DFT results

Calculations on the neutral Zn vacancy in CdZn2Te3 (space group Cmc21) (36-site supercell, all Δμ = 0 relative to the elemental phases) with PBEsol yield a ΔEf of 2.19 eV.
Calculations on Y3AsS2(10-10) surface (space group P-3m1) (3.4 Å thick layer) with LDA (remark: doubtful) yield an E_vac − EF of 4.50 eV.
Calculations on 9R Li (space group R-3m) with HSE06 yield a calculated electronic band gap of 0.00 eV. As measured, it has a band gap of 0 eV (a metal, no gap).
Calculations on substitutional Al on the Co site in PtCoO4 (space group I41md) (1 of 4 replaced) with PBEsol yield a substitutional energy of -4.95 eV.
Calculations on neutral Ru on the W site in Ru3WGe4 (space group R3) (32-site supercell, all Δμ = 0 relative to the elemental phases) with MACE-MPA-0 (machine-learned potential) yield a ΔEf of -0.68 eV.
Calculations on substitutional Pb on the Zr site in Ruddlesden-Popper ZrBa2O4 (1 of 5 replaced) with r2SCAN yield a substitutional energy of 8.12 eV.
Calculations on neutral As on the P site in In2BPAs2 (space group Imm2) (periodic cell with 30 atoms) with HSE06 yield a density of states N(E) averaged over approximately EF ± 0.4 eV of 0.018 states/eV per atom.
Calculations on the (110) surface of Ru2Pt2NiAl5 (space group P4/mmm) (4.3 Å film) with PBEsol yield an E_vac − EF of 4.91 eV.
With r2SCAN+rVV10, we obtain for the neutral Ag vacancy (site 2 of 2) in Ag2Ba2Se3 (space group P-1) (28-site supercell, all Δμ = 0 relative to the elemental phases) (remark: doubtful: it includes the strain energy of another functional's geometry) a ΔEf of 0.99 eV.
Calculations on substitutional Pb on the Mg site in IrMg2Ca (space group Cmcm) (1 of 16 replaced) with r2SCAN+SOC (remark: doubtful: it includes the strain energy of another functional's geometry) yield a substitutional energy of -0.11 eV.
Calculations on Pt2W5Cr (space group P-4m2) with r2SCAN yield a density of states N(E) averaged over approximately EF ± 0.4 eV of 0.803 states/eV per atom, a DOS spin polarization near EF of -4.25 % and a maximum spin magnetic moment on a single atom of 2.227 Bohr magnetons.
Calculations on the neutral Sr vacancy in Ga4Cu3IrSr2 (space group P-4m2) (periodic cell with 30 atoms) with r2SCAN yield an average outward displacement of the defect's nearest neighbors of -0.040 Å and a maximum displacement of a host atom from its unrelaxed position of 0.145 Å.
Calculations on Ag2Ba2AsSb(11-20) surface (space group P-6m2) (9.4 Å thick layer) with HISS yield a calculated electronic band gap of 1.21 eV.
With r2SCAN, we obtain for neutral Al on the Cu site (next to 6 Al and 4 Cu) in Al7Cu5Zr (space group C2) (periodic cell with 26 atoms) a density of states N(E) averaged over approximately EF ± 0.4 eV of 0.258 states/eV per atom.
Calculations on the neutral Mn vacancy in AgPd9Mn2 (space group P4/mmm) (periodic cell with 48 atoms) with r2SCAN yield a density of states N(E) averaged over approximately EF ± 0.4 eV of 0.760 states/eV per atom, a DOS spin polarization near EF of -18.02 %, a total spin moment ms of the cell of 39.7 Bohr magnetons and a maximum spin magnetic moment on a single atom of 4.287 Bohr magnetons.
Calculations on AlIn5N2As4 (space group P3m1) with PBEsol yield a density of states N(E) averaged over approximately EF ± 0.4 eV of 0.102 states/eV per atom.
With HSE06, we obtain for substitutional Cd on the Pd site in Sn2AuPd3Sb6 (space group R-3) (1 of 6 replaced) a substitutional energy of 1.93 eV.
With HSE06, we obtain for a neutral Sb self-interstitial in Al3AsSb2 (space group P63mc) (48-site supercell, all Δμ = 0 relative to the elemental phases) (remark: doubtful: it includes the strain energy of another functional's geometry) a ΔEf of 3.60 eV.
Calculations on AlCaF6(0 0 1) surface (space group Fm-3m) (12.1 Å thick layer) with PBEsol yield a calculated electronic band gap of 0.00 eV.
Calculations on CuNi2TeS5 (space group Cm) with HSE06+D3(BJ) (remark: doubtful: the cell and its end members may not have kept one structure) yield a Ni2CuTe6–Ni2CuS6 mixing energy (C2/m endmembers as reference) of 96.54 meV per atom.
Calculations on a (110) film of InAuMgCa (slab thickness of about 12 Å, surface indexed in the ordered cell) with PBEsol yield a length of lattice vector a of 5.697 Å, a lattice parameter b of 7.924 Å, a mean nearest-neighbour distance of 2.788 Å and a vertical distance between the top and bottom atoms of 11.07 Å.
Calculations on Ti substituting for Bi in AgBiSTe (space group P4/nmm) (1 in 8) with PBEsol yield a density of states N(E) averaged over approximately EF ± 0.4 eV of 0.165 states/eV per atom, a DOS spin polarization near EF of 29.87 %, a total spin moment ms of the cell of 0.747 Bohr magnetons and a maximum spin magnetic moment on a single atom of 0.531 Bohr magnetons.
Calculations on the neutral Ti vacancy in Cr2Ti2C3N (space group R-3m) (32-site supercell, all Δμ = 0 relative to the elemental phases) with PBEsol (remark: doubtful: the cells may be in different spin or electronic states, so their differences needn't come from the stated change) yield a ΔEf of 5.15 eV.
With r2SCAN-L, we obtain for a sheet of ZrTi3Se8 (space group R-3m) (2 layers) a density of states N(E) averaged over approximately EF ± 0.2 eV of 0.155 states/eV per atom.